Calculated properties

SnPb4S4Se [No. 166], +2% biaxial strain in the (0001) plane; GAM (remark: without LO-TO splitting); highest phonon wavenumber at q = 0 (without LO–TO splitting) 208 cm⁻¹
Cu3S2 [R32], on the lattice of Pd3S2; HISS (remark: without LO-TO splitting); highest phonon wavenumber at q = 0 (without LO–TO splitting) 251 cm⁻¹
InIrRhTi [No. 216]; PBEsol (remark: without LO-TO splitting); highest phonon wavenumber at q = 0 (without LO–TO splitting) 206 cm⁻¹
Sr2SnO2SeS [Cm]; PBEsol (remark: without LO-TO splitting); highest phonon wavenumber at q = 0 (without LO–TO splitting) 574 cm⁻¹
Al3In2As2Sb3 [No. 160], -3% biaxial strain in the (0001) plane; SevenNet-0 (machine-learned potential) (remark: without LO-TO splitting); highest phonon wavenumber at q = 0 (without LO–TO splitting) 308 cm⁻¹
KCl2 [No. 139]; PBEsol+D3(BJ) (remark: without LO-TO splitting); highest phonon wavenumber at q = 0 (without LO–TO splitting) 361 cm⁻¹
HfRhNiSn [F-43m]; SevenNet-0 (machine-learned potential) (remark: without LO-TO splitting); highest phonon wavenumber at q = 0 (without LO–TO splitting) 147 cm⁻¹
Ga2CaSiN4 [No. 121]; SevenNet-l3i5 (machine-learned potential) (remark: without LO-TO splitting); highest phonon wavenumber at q = 0 (without LO–TO splitting) 794 cm⁻¹
YGeS [No. 129]; r2SCAN (remark: without LO-TO splitting); highest phonon wavenumber at q = 0 (without LO–TO splitting) 285 cm⁻¹
GaZnRu4Sc2 [No. 123]; PBEsol (remark: without LO-TO splitting); highest phonon wavenumber at q = 0 (without LO–TO splitting) 262 cm⁻¹
ScTaP2 [R-3m]; PET-OMAD-S (machine-learned potential) (remark: without LO-TO splitting); highest phonon wavenumber at q = 0 (without LO–TO splitting) 379 cm⁻¹
barium dioxide [No. 63], -2.4% uniaxial strain along [010]; GAM (remark: without LO-TO splitting); highest phonon wavenumber at q = 0 (without LO–TO splitting) 834 cm⁻¹ [observed: unstrained BaO2 (I4/mmm): highest zone-centre phonon 843 cm⁻¹ (powder, Raman)]